Q: What does mBEEF give for ZrSi3CGe3 [Amm2, #38] (remark: doubtful: the cell isn't fully relaxed)?
A: The volume per atom is 16.2 Å^3/atom.

Task: estimate the DFT (PBEsol) result for PtZnSi [F-43m, #216].
Answer: volume per atom 16.1 Å^3/atom

Task: estimate the r2SCAN-L result for LaAl2Si2 [P-3m1] (+2% biaxial strain in the (0001) plane).
Answer: volume per atom 22.1 Å^3/atom

Q: What does DFT (PBEsol) give for Mg2SeTe [P3m1] (at 4.5 GPa)?
A: The volume per atom is 27.0 Å^3/atom.

Task: estimate the PET-OMat-S (machine-learned potential) result for IrO3 [R-3c].
Answer: volume per atom 11.2 Å^3/atom

Task: estimate the PET-OMAD-S (machine-learned potential) result for Ge2C [I-4m2].
Answer: volume per atom 15.0 Å^3/atom

Q: What does MACE-MPA-0+D3(BJ) (machine-learned potential) give for Bi2Te5 [C2/m] (remark: doubtful: it relaxed to a cell whose proportions differ from the given one's by over 8%)?
A: The volume per atom is 33.4 Å^3/atom.

Task: estimate the DFT (PBEsol) result for Na2SrOsO6 [Fm-3m, #225].
Answer: volume per atom 15.1 Å^3/atom

Q: What does DFT-LDA give for PbSn2Te3 [Immm, #71]?
A: The volume per atom is 31.2 Å^3/atom.

Task: estimate the DFT (PBEsol) result for KAuC2 [P4_2/mmc, #131] (under biaxial strain of +1.2% in the (001) plane).
Answer: volume per atom 24.8 Å^3/atom

Q: What does DFT (PBEsol) give for Zr2Cu2GeSiAs2 [P-4m2, #115]?
A: The volume per atom is 15.9 Å^3/atom.

Q: What does HSE06 hybrid DFT give for Sn3Ge2Si3 [P3m1, #156]?
A: The volume per atom is 25.9 Å^3/atom.

Task: estimate the r2SCAN meta-GGA result for Hf2Au3Li [P4mm, #99].
Answer: volume per atom 18.0 Å^3/atom

Task: estimate the DFT (PBEsol) result for Ti2MoSi2 [C2/m, #12].
Answer: volume per atom 14.5 Å^3/atom

Task: estimate the DFT (PBEsol) result for GaAl2N3 [P3m1, #156] (at 1.5 GPa).
Answer: volume per atom 10.7 Å^3/atom

Task: estimate the MACE-MPA-0 (machine-learned potential) result for Mg2Hg2ZnS5 [I-4m2, #119].
Answer: volume per atom 24.1 Å^3/atom

Task: estimate the DFT-LDA result for LaFI2 [P63/mmc].
Answer: volume per atom 29.0 Å^3/atom

Q: What does PET-OMat-S (machine-learned potential) give for zinc-blende CdS [F-43m] (+2.4% uniaxial strain along [111])?
A: The volume per atom is 26.4 Å^3/atom.
Experiment gives unstrained CdS (F-43m) a volume of 24.81 Å³/atom (diffraction).

Task: estimate the r2SCAN meta-GGA result for MgCd3S2TeSe [Cm, #8].
Answer: volume per atom 27.8 Å^3/atom

Q: What does DFT (PBEsol) give for Mg2AuSn [P4/mmm, #123]?
A: The volume per atom is 20.3 Å^3/atom.

Q: What does HSE12s give for Ba2Br5 [Ibam, #72] (under biaxial strain of -2.25% in the (001) plane)?
A: The volume per atom is 31.9 Å^3/atom.

Task: estimate the HSE06 hybrid DFT result for AgTaCl6 [R-3, #148] (under biaxial strain of -0.75% in the (0001) plane).
Answer: volume per atom 26.6 Å^3/atom

Task: estimate the SevenNet-0 (machine-learned potential) result for Hf4ZnGaN2 [P-6m2, #187].
Answer: volume per atom 15.7 Å^3/atom

Task: estimate the r2SCAN+D3(BJ) result for BaZn2AgGa [I4mm, #107].
Answer: volume per atom 22.1 Å^3/atom